Simulation summary

Calculations on orthorhombic InGaO<sub>3</sub> (space group No. 36) (biaxially strained by -1% in the (010) plane) with rev-vdW-DF2 yield a volume of 12.6 Å³ per atom. Experimentally, unstrained InGaO3 (P63/mmc) has a volume of 11.42 Å³/atom (diffraction).
Calculations on tetragonal Cs<sub>2</sub>SnF<sub>2</sub>I<sub>4</sub> (space group No. 139) with GGA-PBEsol yield a volume of 39.2 Å³ per atom.
Calculations on orthorhombic Cd<sub>4</sub>SnTe<sub>5</sub> (space group No. 44) with GGA-PBEsol yield a volume of 36.2 Å³ per atom.
Calculations on trigonal Ga<sub>2</sub>B<sub>2</sub>As<sub>3</sub>Sb (space group No. 156) (biaxially strained by -1% in the (10-10) plane) with r²SCAN yield a volume of 19.1 Å³ per atom.
With HSE, we obtain for RbCuMnTe2 (space group I-4m2) (-2.4% uniaxial strain along [001]) a volume of 29.6 Å³ per atom.
With GGA-PBEsol, we obtain for monoclinic La<sub>4</sub>As<sub>2</sub>SbBi (space group No. 10) a volume of 31.3 Å³ per atom.
Calculations on monoclinic Sc<sub>3</sub>CoRh<sub>2</sub>Pt<sub>6</sub> (space group No. 12) (biaxially strained by -1.2% in the (001) plane) with PET-OMat-S (machine-learned potential) yield a volume of 15.3 Å³ per atom.
Calculations on MnAl2Sn (space group P63/mmc) with r²SCAN yield a volume of 16.3 Å³ per atom.
With PET-OMAD-S+D3(BJ) (machine-learned potential), we obtain for wurtzite GaP (space group P63mc) (at 4 GPa) a volume of 18.7 Å³ per atom. In the lab, GaP (F-43m) at ambient pressure shows a volume of 20.24 Å³/atom (diffraction).
Calculations on cubic HfMnCoRh (space group No. 216) (+1% [001] uniaxial strain) with MACE-MPA-0 (machine-learned potential) yield a volume of 14.9 Å³ per atom.
With GGA-PBEsol, we obtain for trigonal V<sub>2</sub>MoO<sub>6</sub> (space group No. 162) a volume of 10.0 Å³ per atom.
With PET-OMat-S (machine-learned potential), we obtain for orthorhombic Al<sub>4</sub>GaNP<sub>4</sub> (space group No. 44) (+1% [001] uniaxial strain) a volume of 18.7 Å³ per atom.